Formula & Space group & System & experimental value & Theory & Remark & Result \\
\hline
BaGeAs2O8 & C2/m & - & - & r2SCAN & - & elastic Debye temperature 422.6 K \\
Ru4Ga & I4/m & - & - & N12 & doubtful: it includes the strain energy of another functional's geometry & formation energy -0.03 eV per atom \\
ZnSb2O6 & C2/m & at 5 GPa & ZnSb2O6 (P42/mnm) at ambient pressure: band gap 3.35 eV (powder, UV-vis diffuse reflectance) & HSE06 & - & calculated band gap 2.66 eV \\
La2Ni4Al3Si & P-4m2 & - & - & PET-OMat-S (machine-learned potential) & without LO-TO splitting & highest zone-center phonon 320 cm⁻¹ \\
Cu2GeSe3 & Cmc2_1 & ε_biax = -1% in the (010) plane & - & PBEsol & - & energy relative to the unstrained cell 1.731 meV/atom; mean in-plane stress, positive in tension -1.252 GPa \\
half-Heusler ThRhSb & - & - & - & revM06 & - & calculated band gap 2.32 eV \\
Mg4Sn3GeAs8 & P1 & - & - & vdW-DF-cx & - & calculated smallest direct gap 0.674 eV \\
Sn3Pb3STe5 & Cm & - & - & AM05 & - & calculated band gap 0.21 eV \\
NaLiCa2Cl6 & R3 & - & - & HSEsol & - & calculated smallest direct gap 6.846 eV \\
Ga6P2AsSb3 & P3m1 & - & - & PET-MAD-S 1.6 (machine-learned potential) & - & bulk modulus 59 GPa \\
HfCoNiSi2 & Cccm & - & - & r2SCAN & - & lattice constant a 5.209 Å; lattice constant b 9.646 Å; lattice constant c 5.236 Å; density 8.893 g/cm³; mean distance to the nearest neighbour 2.351 Å; shortest distance from Ni to its first shell of neighbours 2.246 Å \\
CH3N3O2Se & P-1 & +1.6% biaxial strain in the (010) plane, other dimensions held & - & HISS & doubtful & electron effective mass 3.37 electron masses \\
Sr2AlNbO6 & P4/mmm & uniaxial ε_[001] = +2%, ε⊥ = 0 & - & HSE06 & - & mean distance to the nearest neighbour 2.090 Å; shortest distance from Nb to its first shell of neighbours 1.960 Å; longest distance from Nb to its first shell of neighbours 1.964 Å \\
CoPd2NiSi4 & Pm & ε_biax = -1% in the (001) plane & - & MACE-MPA-0 (machine-learned potential) & - & volume 13.2 Å³ per atom \\
ZrScB4 & P6/mmm & - & - & LDA & - & volume 9.7 Å³ per atom \\
Au2AlBSe4 & I-4 & with the lattice vectors of Ag2AlBSe4 & - & PBE0 & - & calculated band gap 1.85 eV \\